FeRh15Ir4 (P4/mmm, No. 123)
functional: r2SCAN
volume: 13.8 Å³ per atom

IrPtZnAl (P4mm, No. 99)
functional: r2SCAN
volume: 13.8 Å³ per atom

V6CuAl5 (Immm)
functional: r2SCAN
volume: 14.3 Å³ per atom

Zr2CoP2 (P6_3/mmc, No. 194)
functional: r2SCAN
volume: 16.0 Å³ per atom

K6TcF12 (P-1, No. 2)
functional: r2SCAN
volume: 18.7 Å³ per atom

NaInGe2Cl6 (C2/c, No. 15)
functional: r2SCAN+rVV10
volume: 28.1 Å³ per atom

Ba6N3IBr2 (P-3m1, No. 164)
functional: r2SCAN+rVV10
volume: 29.6 Å³ per atom

D019 Ti3In (P63/mmc)
functional: r2SCAN
volume: 18.0 Å³ per atom

HfNbNi14 (P4/mmm)
functional: r2SCAN
volume: 11.5 Å³ per atom

SrScPuO6 (P-31c, No. 163)
functional: r2SCAN
volume: 15.2 Å³ per atom

Cs3Fe2Br9 (P63/mmc)
functional: r2SCAN+U+rVV10
volume: 32.6 Å³ per atom
observed: volume = 32.70 Å³/atom (299 K, diffraction)

BaCu2(AsO4)2 (P2_1/c, No. 14)
functional: r2SCAN
volume: 14.0 Å³ per atom
observed: volume = 13.88 Å³/atom (diffraction)

CaPt4P6 (C2/c, No. 15)
functional: r2SCAN
volume: 17.1 Å³ per atom

Y2NiRh2Si3 (Amm2, No. 38)
functional: r2SCAN
volume: 16.9 Å³ per atom

BaSrBiSbO6 (R3, No. 146)
functional: r2SCAN
volume: 15.3 Å³ per atom

TaVPt14 (P4/mmm)
functional: r2SCAN
volume: 15.2 Å³ per atom